{"formula": "Ra2AsI", "sg": "R-3m", "xc": "HISS", "theoretical band gap [eV]": 2.08}
{"formula": "YO2", "sg": "C2/m", "xc": "PBEsol", "theoretical band gap [eV]": 3.77}
{"formula": "Sr3Ca3V4O14", "sg": "Cmmm", "xc": "HSE06", "theoretical band gap [eV]": 0.00}
{"formula": "Li2BaSrBi2", "sg": "P-3m1", "case": "(11-20) surface plane, 9.9-Å-thick slab", "xc": "HSE12s", "theoretical band gap [eV]": 1.02}
{"formula": "ScI3", "sg": "R-3", "case": "atomically thin sheet, 1L", "xc": "HSE06+D3", "theoretical band gap [eV]": 3.31}
{"formula": "CdO", "sg": "Pm-3n", "case": "(111) surface plane, 5.4-Å-thick slab", "observed": "bulk CdO (Fm-3m): optical gap = 2.1 eV (mostly optical values, may exceed electronic gap)", "xc": "HSE06", "theoretical band gap [eV]": 2.41}
{"formula": "Zr2GaN", "sg": "R3m", "xc": "r2SCAN+SOC", "theoretical band gap [eV]": 0.00}
{"formula": "V8Au", "sg": "I4/mmm", "case": "(101) surface plane, 5.8-Å-thick slab", "xc": "HSE06", "theoretical band gap [eV]": 0.00}
{"formula": "CsMgTlF4", "sg": "I4mm", "xc": "MN12-SX", "theoretical band gap [eV]": 5.29}
{"formula": "GeP", "sg": "R-3m", "case": "atomically thin sheet, 2 ML", "observed": "bulk GeP (C2/m): band gap = 0.9 eV", "xc": "r2SCAN+D3(BJ)", "theoretical band gap [eV]": 0.74}
{"formula": "Y5PtTe4", "sg": "I4/mmm", "xc": "r2SCAN+D3(BJ)", "theoretical band gap [eV]": 0.00}
{"formula": "YScCu", "case": "slab cut parallel to the (110) plane, about 12 Å thick, orientation given in the ordered crystal's axes, with palladium in place of the outermost copper", "xc": "BLYP", "theoretical band gap [eV]": 0.00}
{"formula": "AgAt", "sg": "F-43m", "case": "(110) surface plane, 14.1-Å-thick slab", "xc": "HISS", "remark": "doubtful: the cells may differ in a second way, such as a distortion that only some of them made, so their differences needn't come from the stated change", "theoretical band gap [eV]": 2.05}
{"formula": "TaMo5", "sg": "P-3m1", "case": "(10-10) surface plane, 11.6-Å-thick slab", "xc": "r2SCAN", "theoretical band gap [eV]": 0.00}
{"formula": "MgPb2Sn2S5", "sg": "R3m", "case": "(11-20) surface plane, 6.0-Å-thick slab", "xc": "r2SCAN", "theoretical band gap [eV]": 0.71}
{"formula": "Au4Al3", "sg": "I4/mmm", "case": "(110) surface plane, 9.8-Å-thick slab", "xc": "SCAN+rVV10", "theoretical band gap [eV]": 0.00}
{"formula": "Nb4Mo3Fe", "sg": "Pmmm", "xc": "BEEF-vdW", "theoretical band gap [eV]": 0.00}
{"formula": "HfCu2", "sg": "P6/mmm", "xc": "HSEsol", "theoretical band gap [eV]": 0.00}
{"formula": "Ti2MoCu", "sg": "P4/mmm", "case": "(110) surface, 4.5 Å film", "xc": "HSE06", "theoretical band gap [eV]": 0.00}
{"formula": "Sc2N", "sg": "P63mc", "case": "(11-20) surface plane, 9.6-Å-thick slab", "xc": "optPBE-vdW", "theoretical band gap [eV]": 0.00}
{"formula": "Mn2ZrWO8", "sg": "Cmmm", "case": "(010) surface plane, 3.5-Å-thick slab", "xc": "HSEsol", "remark": "not the ground state", "theoretical band gap [eV]": 2.71}
{"formula": "Co2Pt3Ni", "sg": "P1", "xc": "HSE06", "theoretical band gap [eV]": 0.00}
{"formula": "WCo8", "sg": "I4/mmm", "case": "(001) surface plane, 5.2-Å-thick slab", "xc": "HSE06", "theoretical band gap [eV]": 0.00}
{"formula": "Ti3C2N", "sg": "Immm", "xc": "r2SCAN", "theoretical band gap [eV]": 0.00}
{"formula": "Ta8W", "sg": "I4/mmm", "case": "(100) surface plane, 19.6-Å-thick slab", "xc": "PBEsol", "theoretical band gap [eV]": 0.00}
{"formula": "Pd2AgZn6", "sg": "P-62m", "xc": "HSE06", "theoretical band gap [eV]": 0.00}
{"formula": "Mg4IrPtAl2", "sg": "P-6m2", "xc": "HSE06", "theoretical band gap [eV]": 0.00}
{"formula": "Ag3Sn", "case": "slab cut parallel to the (100) plane, t_film ≈ 9 Å, surface ∥ parent {11-20}_hex", "xc": "r2SCAN", "theoretical band gap [eV]": 0.00}
{"formula": "Ir4As4Te3Se", "sg": "R3", "xc": "vdW-DF-cx", "theoretical band gap [eV]": 0.84}
{"formula": "HfTi2AlN", "sg": "Cmcm", "case": "(110) surface plane, 8.9-Å-thick slab", "xc": "HSE06", "theoretical band gap [eV]": 0.00}
{"formula": "HfGe2BiO8", "sg": "I-4m2", "case": "(100) surface plane, 3.4-Å-thick slab", "xc": "HSEsol", "theoretical band gap [eV]": 0.00}
{"formula": "La3Pt2NiZnSn2", "sg": "Amm2", "case": "(010) surface plane, 12.9-Å-thick slab", "xc": "HSE06", "theoretical band gap [eV]": 0.00}